Calculated properties

MACE-MPA-0 (machine-learned potential) gives Mg₂ScO₄ (I4/mmm) a ΔE_f of -2.4 eV per atom. DFT (LDA) gives CaPtO₃ (Cmcm) ([100]–[010] shear strain: +2.25%) (remark: doubtful) a hole conductivity effective mass (directional harmonic mean) of 1.946 mₑ. MACE-MPA-0+D3(BJ) (machine-learned potential) gives beta-Ge₃N₄ (+1% isotropic strain within the (112̄0) plane) a volume of 13 Å³ per atom. DFT-r2SCAN gives cubic BaZrO₃ (Pm3̄m) (-2% isotropic strain within the (110) plane) a volume of 14 Å³ per atom. In experiments on unstrained BaZrO3 (Pm-3m), the volume is 14.73 Å³/atom (diffraction). DFT-r2SCAN predicts that Ir₄Cd₃Si (I4/mmm) has a volume of 16 Å³ per atom. rev-vdW-DF2 predicts that Ga4TeSe3 (Cm) has a volume of 27 Å³ per atom. PET-MAD-S 1.6 (machine-learned potential) gives Pb2ZnSnTe4 (P4/mmm) (at 1 GPa) a volume of 31 Å³ per atom. DFT-PBEsol predicts that MoFe2B4 (Immm) (-2% biaxial strain in the (001) plane) has a DOS near E_F (about ±0.2 eV) of 0.521 states/eV per atom, a spin polarization near E_F of -60.82 %, a largest on-site spin moment of 0.723 Bohr magnetons, an E_strained − E_unstrained of 13.69 meV atom⁻¹ and a mean in-plane stress (negative in compression) of -13.84 GPa. MACE-MPA-0 (machine-learned potential) predicts that ordered Cd₀.₈Mg₀.₂O (I4/m) has a G_H of 48.89 GPa, a VRH-averaged elastic modulus E of 129.7 GPa, a ν_VRH of 0.327, a longitudinal wave velocity of the polycrystalline aggregate of 5.153 km s⁻¹, an aggregate shear-wave velocity V_S of 2.614 km s⁻¹ and a θ_D^el of 372.4 K. optB88-vdW predicts that Nb₃Ag (Pm3̄n) has a DOS near E_F (about ±0.2 eV) of 1.459 states/eV per atom, a G_H of 50.74 GPa, a VRH-averaged elastic modulus E of 138.4 GPa, a C11 of 303.2 GPa, a C12 of 101.5 GPa and a C44 of 30.81 GPa. r²SCAN+D3(BJ) gives C₈H₁₀N₂O₆ (P1) (uniaxially strained by +1.2% along [100]) an E_strained − E_unstrained of 0.102 meV atom⁻¹ and a uniaxial tensile stress (negative in compression) of 0.126 GPa. EV93 predicts that C₄H₉NO₄Se (Pc) (pressurized to 3 GPa) has a theoretical direct band gap of 3.933 eV.